## TiSi2C3 in P3m1, trigonal, at 10 GPa
PET-OMAD-S (machine-learned potential) results
volume per atom: 11 Å³/atom

## MoSi2-type Au2Al, +1.6% uniaxial strain along [110]
r²SCAN results
volume per atom: 16 Å³/atom

## Ti2GaN in R-3m, rhombohedral, at 5 GPa
r²SCAN results
volume per atom: 13 Å³/atom

## YAlO3 in R-3c, rhombohedral
PET-OMat-S (machine-learned potential) results
volume per atom: 10 Å³/atom
lab value: YAlO3 (P63/mmc): volume 12.34 Å³/atom (diffraction)

## Cu3AsSe4 in P-43m, cubic
r²SCAN results
volume per atom: 21 Å³/atom

## InAl3P3Bi in P3m1, at 3 GPa
DFT-LDA results
volume per atom: 23 Å³/atom

## Sc2TiZn6 in P6/mmm
MACE-MPA-0 (machine-learned potential) results
volume per atom: 17 Å³/atom

## Cd2SeTe in I-42d, at 2 GPa
DFT-LDA results
volume per atom: 29 Å³/atom